Calculated properties

Ru₂PSb in No. 31, neutral native P interstitial, 32-atom supercell by PBE => largest displacement magnitude among host-lattice atoms 0.849 Å
Sc₅InN₆ in No. 10 by PBE => lattice constant a 5.568 Å, b-axis lattice constant 3.219 Å, lattice constant c 7.863 Å
Cd₄SeTe₃ in No. 160, (112̄0) facet, 9.2 Å thick layer by PBE => electron affinity (EA) 4.09 eV
ilmenite-type potassium metaantimonate by r²SCAN => lattice constant a 5.397 Å, lattice constant c 18.30 Å, density 4.506 g/cm^3, average nearest-neighbour interatomic distance 2.117 Å, shortest interatomic distance 1.998 Å; vs experiment: a = 5.361, c = 18.211 Å (diffraction)